Computed values

formula	space group	case	method	remark	result	experiment
RhCd2	P4/mmm	+1.6% biaxial strain in the (001) plane	r2SCAN	-	density of states within about 0.2 eV of the Fermi level 0.368 states/eV per atom; mean Fermi velocity 7.400 10⁵ m/s	-
rhombohedral HfZr4O10	R-3m	at 5 GPa	PBEsol	-	hole mass (harmonic mean over directions) 0.710 m_e	-
monoclinic GeSi2	C2/m	-	PBE0@PBE	-	calculated band gap 1.67 eV	-
triclinic GeSSe	P1	-	PBE+D3(BJ)	doubtful: it includes the strain energy of another functional's geometry	energy relative to the I212121 order 0.886 meV/atom	-
rhombohedral Sr2BiTaO6	R-3	+2% isotropic strain within the (0001) plane	HSE06	-	calculated band gap 3.31 eV	-
huntite-type HoFe3B4O12	R32	-	PBE+U	-	formation energy -2.59 eV per atom	-
rhombohedral W4Mo	R-3m	+2% equibiaxial strain in (0001), other strain components zero	EAM (force field)	without LO-TO splitting	highest zone-center phonon 240 cm⁻¹	-
trigonal Ge3Pb2C3	P3m1	-	PBEsol	-	density 8.198 g/cm³; mean distance to the nearest neighbour 2.085 Å; lattice constant a 3.031 Å; lattice constant c 17.02 Å; mean distance from the Pb site to its first shell of neighbours 2.859 Å	-
tetragonal Cd5S4Se	I4/mmm	-	revTPSS	doubtful	density of states within about 0.2 eV of the Fermi level 0.028 states/eV per atom	-
rhombohedral ZnCdC2O6	R-3	-	GW (G₀W₀@PBE)	-	calculated smallest direct gap 6.345 eV	-
orthorhombic BaTiS3 (barium titanium trisulfide)	Amm2	-	PBEsol	-	calculated band gap 0.00 eV	BaTiS3 (quasi-1D hexagonal, P63cm): band gap = 0.35 eV (polarised infrared transmission)
cubic SiSn	F-43m	-	LDA	doubtful: it includes the strain energy of another functional's geometry	formation energy 0.15 eV per atom	-
tetragonal SrBaTi2O6	P4/mmm	+2% isotropic strain within the (001) plane	r2SCAN+D3(BJ)	doubtful	hole mass (harmonic mean over directions) 1.210 m_e	-
cubic Mg3ZnO4	Pm-3m	-	PBEsol	-	density 4.444 g/cm³; mean distance to the nearest neighbour 2.114 Å; lattice constant a 4.228 Å; mean distance from the Zn site to its 6 nearest neighbours 2.114 Å	-
PdNb2Te6	-	2D sheet	r2SCAN	-	work function 4.84 eV	-
orthorhombic Sb2CoAlO6	Pmm2	-	LDA	doubtful: it includes the strain energy of another functional's geometry	formation energy -1.67 eV per atom	-